DFT results

* GeSi5 in I-4m2, neutral Si vacancy (site 3 of 3), 30-atom supercell: PBEsol mean radial shift ⟨Δr⟩ of the defect's first neighbours (negative if inward) -0.313 angstrom, max. displacement of host atoms 0.429 angstrom
* LaSi2NbO8 in I-4m2, (100) surface, film thickness 6.9 Å: PBEsol surface energy σ 0.48 J/m^2
* ordered Cd0.25Zn0.75Se in Cm: PBE calculated band-gap energy 0.74 eV; vs measured: Cd0.25Zn0.75Se (alloy, F-43m): band gap 2.46 eV (film, 15 K, photoluminescence)
* ordered Ta0.5Nb0.5P in Pmm2: MACE-MPA-0 (machine-learned potential) G_VRH 120.3 GPa, polycrystalline Young's modulus (Hill) 302.9 GPa, polycrystalline Poisson's ratio ν (Hill average) 0.259
* BiSbSe3, sheet: PBE cell parameter a 4.123 angstrom, cell length b 7.145 angstrom, mean nearest-neighbour distance 2.881 angstrom, vertical distance between the top and bottom atoms 6.973 angstrom, average distance between Se and its 3 nearest neighbours 2.907 angstrom
* ordered In0.5Ga0.5As in C2, (100) surface, film thickness 8.4 Å: PBE surface energy σ 0.48 J/m^2
* Ag in C2/m, neutral single vacancy (site 1 of 2), 27-atom supercell: SCC-DFTB (tight binding) density of states within about 0.4 eV of the Fermi energy 0.332 states/eV per atom
* ordered In0.375Al0.625P in Cm: PBEsol cell parameter a 26.02 angstrom, cell length b 3.973 angstrom, c 6.881 angstrom
* Li2Ca in I4/mmm, (100) surface, film thickness 9.5 Å: PBE density of states within about 0.2 eV of the Fermi energy 0.826 states/eV per atom
* VTiSi4 in F222: r2SCAN density of states within about 0.2 eV of the Fermi energy 0.320 states/eV per atom
* MnP-type MoAs, (001) surface, film thickness 6.4 Å: PW91 (remark: doubtful: it includes the strain energy of another functional's geometry) surface energy σ 1.67 J/m^2
* GaAlP2 in R3m, (11-20) surface, 3.9 Å film: HSE06@PBE conduction band minimum below the vacuum level 3.48 eV
* Bi2V3 in R-3m: LDA density of states within about 0.4 eV of the Fermi energy 0.957 states/eV per atom
* Pt3PdGeSi3 in Pm, neutral Ge vacancy, 32-atom cell, from the pure elements: PET-OMAD-S (machine-learned potential) E_f 0.96 eV
* CuAgPO4 in P21/c, neutral Ag vacancy, 28-site supercell, all Δμ = 0 relative to the elemental phases: PBEsol+D3(BJ) (remark: doubtful: it includes the strain energy of another functional's geometry) E_f 0.68 eV
* TiZrHf6C2N6 in Pm: r2SCAN (remark: doubtful: it includes the strain energy of another functional's geometry) energy relative to the composition-weighted average of Hf3ZrCN3 and Hf3TiCN3 in their R3m forms 5.324 meV/atom